{"formula": "AcHCl2", "sg": "P63/mmc, no. 194", "xc": "HSE06", "formation energy per atom [eV atom⁻¹]": -2.0}
{"formula": "KOH", "sg": "Cmc21, no. 36", "xc": "HSE06", "calculated direct band gap [eV]": 5.62}
{"formula": "K3Cu3MnF12", "sg": "C2/c, no. 15", "xc": "HSE06", "magnetization M [Bohr magnetons per atom]": 0.0}
{"formula": "Ca3Ni9Zn4Al2", "sg": "Cmmm, no. 65", "xc": "r2SCAN", "formation energy per atom [eV atom⁻¹]": -0.3}
{"formula": "BeGaBS4", "sg": "I-4", "xc": "HSEsol", "volume per atom [Å³ per atom]": 16}
{"formula": "Hf5Sn2Te3Se9", "sg": "Cm, no. 8", "xc": "r2SCAN+rVV10", "formation energy per atom [eV atom⁻¹]": -1.2}
{"formula": "Rb2Ni5Se5", "sg": "I4/m, no. 87", "xc": "r2SCAN", "remark": "the magnetic order is undecided", "magnetization M [Bohr magnetons per atom]": 0.5}
{"formula": "LuBi2O4Br", "sg": "P4/mmm", "expt.": "volume 16.82 Å³/atom (diffraction)", "xc": "r2SCANh", "volume per atom [Å³ per atom]": 17}
{"formula": "K2TcI6", "sg": "I4/m", "xc": "r2SCAN+rVV10", "magnetization M [Bohr magnetons per atom]": 0.0}
{"formula": "Na2PdSe2", "sg": "Cmc21, no. 36", "xc": "r2SCAN+rVV10", "calculated direct band gap [eV]": 1.41}
{"formula": "RuB2", "sg": "Pnma, no. 62", "expt.": "RuB2 (orthorhombic layered, puckered boron honeycomb, Pmmn): band gap 0 eV (metallic, no gap)", "xc": "HSE06", "calculated band gap [eV]": 0.7}
{"formula": "VSCl2", "sg": "Imm2, no. 44", "xc": "r2SCAN+U+rVV10", "formation energy per atom [eV atom⁻¹]": -1.0}
{"formula": "RbLiO", "sg": "Pnma", "xc": "r2SCAN+rVV10", "bulk modulus B [GPa]": 37}
{"formula": "LaAgAl", "sg": "Pnma", "xc": "r2SCAN", "calculated band gap [eV]": 0.0}
{"formula": "FeRuSb4", "sg": "P2/m", "xc": "r2SCAN", "formation energy per atom [eV atom⁻¹]": -0.1}
{"formula": "Mn2Co5P", "sg": "P4/mmm, no. 123", "xc": "r2SCAN", "site magnetic moment (max.) [Bohr magnetons]": 3.33, "saturation magnetization [T]": 1.95, "magnitude of the spin polarisation of the Fermi-level density of states [%]": 10, "energy advantage of parallel spin alignment over the best alternative arrangement [meV per magnetic atom]": 141}
{"formula": "ScAuSi", "sg": "F-43m, no. 216", "xc": "r2SCAN+rVV10", "calculated band gap [eV]": 0.5}
{"formula": "Cu3ScSe3", "sg": "R-3", "xc": "HSE06", "calculated band gap [eV]": 1.7}
{"formula": "MoN", "sg": "P-6m2", "xc": "PET-MAD, harmonic (on a structure that the potential relaxed and DFT didn't)", "lowest zone-center optical phonon frequency (MLIP, imaginary shown as negative) [cm^-1]": 37, "highest Γ-point phonon frequency without LO-TO splitting (machine-learning potential) [cm^-1]": 557, "MLIP-predicted frequency of the softest cell-doubling mode (negative for an unstable mode) [cm^-1]": -180, "frequency of the most unstable phonon mode with a machine-learned interatomic potential (negative, or 0 if all modes are stable) [cm^-1]": -180, "MLIP maximum phonon frequency [cm^-1]": 560}
{"formula": "InSe", "sg": "C2/m", "expt.": "InSe (layered): smallest direct gap 1.42 eV (optical)", "xc": "HSE06", "calculated direct band gap [eV]": 1.63}
{"formula": "Sb8Te9", "sg": "R-3m, no. 166", "xc": "r2SCAN+rVV10", "density [g cm⁻³]": 6.37, "energy relative to competing phases [meV/atom]": -2, "cohesive energy E_c [eV atom⁻¹]": 2.76, "N(E_F) [per eV per atom]": 0.01}
{"formula": "AgBiCr2O6", "sg": "R3, no. 146", "case": "transition: Curie", "xc": "r2SCAN linear response, Monte Carlo", "Curie temperature from linear response [K]": 372}
{"formula": "Lu2TeO6", "sg": "P42/mnm, no. 136", "xc": "r2SCAN+rVV10", "formation energy per atom [eV atom⁻¹]": -2.8}
{"formula": "NaCd4P3", "sg": "R-3m, no. 166", "xc": "r2SCAN", "formation energy per atom [eV atom⁻¹]": -0.3}